Compound  Symmetry  Case  Method  Remark  Result  measured
monoclinic Fe2As2O7  C2/m, #12  -  PBEsol  doubtful  length of lattice vector b 8.455 Å; cell length c 5.034 Å; average nearest-neighbour interatomic distance 1.796 Å  -
cubic ZrCoNiZn  F-43m, #216  uniaxial [111] strain of +1%, laterally clamped  PET-OMat-S (machine-learned potential)  without LO-TO splitting  highest phonon wavenumber at q = 0 (without LO–TO splitting) 219 cm-1  -
orthorhombic CaAu2GeS4  I222, #23  in the CaAg2GeS4 lattice  PBEsol  -  softest optical mode frequency at q = 0 (negative if unstable) -28.00 cm-1  -
tetragonal thallium fluoride (TlF)  P4/nmm, #129  -  vdW-DF-cx  -  mean atomic volume 21.5 Å³ per atom  volume = 21.91 Å³/atom (diffraction)